First-principles data

Pb2CO2 [I-4m2] was studied in MACE-MPA-0+D3(BJ) (machine-learned potential), where its cell volume per atom equals 16.8 Å3/atom.
Within PBE, ordered Ta0.5Nb0.5N [No. 25] is found to have a longest Nb bond length in the first coordination shell of 2.254 Å.
Within MACE-MPA-0 (machine-learned potential), BaHfS2 [No. 160] is found to have a lowest zone-centre optic mode frequency (negative when imaginary) of 40.43 cm⁻¹.
IrCu2Al3 [No. 42] (at 3 GPa) was studied in PBEsol, where its DOS within ~0.2 eV of EF equals 0.319 states/eV per atom.
Within SevenNet-l3i5 (machine-learned potential), ZrSi3O8 [No. 10] is found to have a ΔEf of -2.64 eV atom⁻¹.
CrTaO4 [I41md] (+2.4% biaxial strain in the (110) plane) was studied in PBEsol, where its cell length a equals 6.560 Å, its c equals 6.112 Å, its density equals 7.509 g/cm3, its mean nearest-neighbour (NN) spacing equals 1.957 Å, its shortest Ta–X distance (X in the first shell) equals 1.935 Å and its longest Ta bond length in the first coordination shell equals 2.049 Å.
Within PBEsol, LuYAl2O6 [No. 155] (+1.5% biaxial strain in the (10-10) plane) (remark: doubtful: the cells may differ in a second way, such as a distortion that only some of them made, so their differences needn't come from the stated change) is found to have a density of 6.776 g/cm3, a mean nearest-neighbour (NN) spacing of 1.951 Å, a shortest Al–X distance (X in the first shell) of 1.868 Å, a longest Al bond length in the first coordination shell of 1.923 Å and a (10-10) out-of-plane strain of -1.190 %.
Within rSCAN, CsPbCl2Br perovskite [No. 123] is found to have a cell volume per atom of 37.9 Å3/atom.
Measurements on unstrained K2SiF6 (Fm-3m) find a volume of 14.95 Å³/atom (298 K, diffraction). cubic K2SiF6 [No. 225] (+3% biaxial strain in the (001) plane) was studied in r2SCAN, where its cell volume per atom equals 14.9 Å3/atom.
Within PET-MAD-S 1.6 (machine-learned potential), Mg6S4SeTe [No. 156] is found to have a lowest zone-centre optic mode frequency (negative when imaginary) of 32.86 cm⁻¹.
ordered Sn0.5Ge0.5 [No. 166] (+2.25% uniaxial strain along [11-20], other dimensions held) was studied in PBE, where its mean nearest-neighbour (NN) spacing equals 2.606 Å, its shortest Ge–X distance (X in the first shell) equals 2.510 Å and its longest Ge bond length in the first coordination shell equals 2.717 Å.
Within r2SCAN, ScAlP2 [No. 123] is found to have a calculated bandgap energy of 0.00 eV.